We ran r²SCANh on spinel FeV2O4 and found that its volume is 10.7 Å³ per atom. As measured, FeV2O4 (Fd-3m) has a volume of 10.79 Å³/atom (diffraction).